Compound	Symmetry	Case	Theory	Remark	Result	observed
Mo2Ta5	I4/mmm, #139	-	DFT-r2SCAN	-	shear modulus G 51 GPa; Young's modulus E 143 GPa	-
Hf2Te	P4/nmm, #129	-	r²SCAN+rVV10	-	theoretical density 10.99 g/cc; E_hull (compound itself excluded from the hull) 15 meV atom⁻¹; E_coh 5.87 eV/atom; N(EF) 0.58 per eV per atom	-
MgNiGe	Pnma	-	DFT-r2SCAN	-	shear modulus G 46 GPa; Young's modulus E 120 GPa	-
La2Pd4Al3	Cmce	-	r²SCAN+rVV10	-	volume 19.1 Å^3/atom	-
K2NiF4-type F4K2Mg	-	-	r²SCAN+U, scaled to measurement	-	r²SCAN+U emission energy Eem of Mn²⁺ 1.94 eV	-
AsTe3	R-3m, #166	-	DFT-r2SCAN	-	heat of formation 0.12 eV/atom	-
KPt2Se3	P-3m1, #164	-	r²SCAN+rVV10	-	volume 25.2 Å^3/atom	-
CCl2Nb2	P-3m1, #164	-	DFT-r2SCAN	-	total magnetic moment per atom 0.00 μB per atom	-
Ca4IrO6	R-3c, #167	-	DFT-r2SCAN	-	volume 12.7 Å^3/atom	volume = 12.59 Å³/atom (293 K, diffraction)
CdGdRbSe3	Cmcm, #63	-	r²SCAN+U, at the ground state's structure	-	estimated EC − E_5d(Ce³⁺) 0.08 eV	-
Fe8MnO16Zn3	P-4m2, #115	-	r²SCAN+U	-	heat of formation -1.74 eV/atom	-
BCdGaO4	Pnma, #62	(112)-oriented surface	DFT-r2SCAN	-	surface formation energy 0.99 J/m^2	-
Sc3Te	Cmcm	-	r²SCAN+rVV10	the magnetic order is undecided	maximum local magnetic moment 0.20 μ_B; saturation magnetic polarisation Js 0.12 T; magnitude of the spin polarisation P at the Fermi energy 12 %; energetic preference for ferromagnetism over the lowest-lying alternative ordering 1 meV per magnetic atom	-
Mo13V2	P-1, #2	(032)-oriented surface	DFT-r2SCAN	-	surface formation energy 3.05 J/m^2	-
AgAlZn2	R-3m, #166	(10-14)-oriented surface	DFT-r2SCAN	on (10−14), C next to Al, H to Al and Zn	dissociative adsorption barrier of gas-phase CH4 (r2SCAN) 2.004 eV; DFT-r2SCAN energy of side-by-side CH4 dissociation products 0.91 eV; r2SCAN transition-state energy for CH4 dissociation 2.00 eV	-
TiV2C2	Immm	-	DFT-r2SCAN	-	compression modulus 213 GPa	-
Ge2MgTh2	P4/mbm, #127	-	DFT-r2SCAN	-	minimum site-exchange energy of two unlike atoms 1.21 eV	-
Ag3Pd3Sc2	Pmmm, #47	-	DFT-r2SCAN	-	theoretical density 9.05 g/cc; E_hull (compound itself excluded from the hull) 95 meV atom⁻¹; E_coh 4.11 eV/atom; N(EF) 0.78 per eV per atom	-
Sr3Sc4O9	R3	-	DFT-r2SCAN	-	theoretical density 4.45 g/cc; E_hull (compound itself excluded from the hull) 39 meV atom⁻¹; E_coh 6.47 eV/atom	-
GeO6Si2	C2/c, #15	face: (1 1 0)	r²SCAN, with faces that a learned potential relaxed and DFT didn't	-	5 nm particle formation energy from slabs optimized with a machine learning potential rather than DFT -2.429 eV/atom	-
Nb3Si	I-4	-	DFT-r2SCAN	-	area fraction of {001} facets in the Wulff shape 0.9 %	-
CuRuTb	Imma, #74	-	r²SCAN+rVV10	39% if the elements aren't told apart	area fraction of the dominant facet family in the Wulff shape 21 %	-
O20Sn7Ti3	Cmmm, #65	neutral O vacancy (V_O), O-rich chemical potentials	DFT-r2SCAN	-	energy of formation 4.37 eV	-
Co2Ni3Th	P6/mmm, #191	-	DFT-r2SCAN	-	maximum local magnetic moment 1.46 μ_B; saturation magnetic polarisation Js 0.50 T; magnitude of the spin polarisation P at the Fermi energy 58 %; energetic preference for ferromagnetism over the lowest-lying alternative ordering 23 meV per magnetic atom	-
orthorhombic perovskite InO3Y	-	-	DFT-HSE06	-	n-type Fermi surface complexity factor Nv*K* from HSE06 1; HSE06 conduction-band effective mass in the light-mass direction 0.37 mₑ; HSE06 conduction-band effective mass in the heavy-mass direction 0.41 mₑ; minimum vertical separation between the two lowest conduction bands near the CBM (HSE06) 2.26 eV; assured electron complexity factor (HSE06) 1; assured HSE06 electron DOS effective mass 0.38 mₑ	-
SrMnN2	P21/c	-	DFT-r2SCAN	-	heat of formation -0.81 eV/atom	-
rock-salt MnN	-	(100)-oriented surface	DFT-r2SCAN	on (100), O next to Mn, H to N	DFT-r2SCAN energy of side-by-side H2O dissociation products -0.01 eV	-
Ca4HgSe5	R3m, #160	-	DFT-HSE06	-	calculated direct gap Eg^dir 1.33 eV; bandgap calculated with spin–orbit coupling (SOC) 1.21 eV	-
post-perovskite MgGeO3	Cmcm	-	DFT-HSE06	-	calculated direct gap Eg^dir 4.72 eV	MgGeO3 (Pbca): optical gap = 5.68 eV (polycrystal, 295 K, diffuse reflectance)
VFeCoSi	F-43m	neutral Co vacancy	DFT-r2SCAN	-	change in net magnetic moment per vacancy -2.87 μ_B	-
KSnO2	P-1	-	DFT-HSE06	-	calculated band gap Eg 3.61 eV	-
Hf2CBi	P63/mmc	-	DFT-r2SCAN	-	heat of formation -0.66 eV/atom	-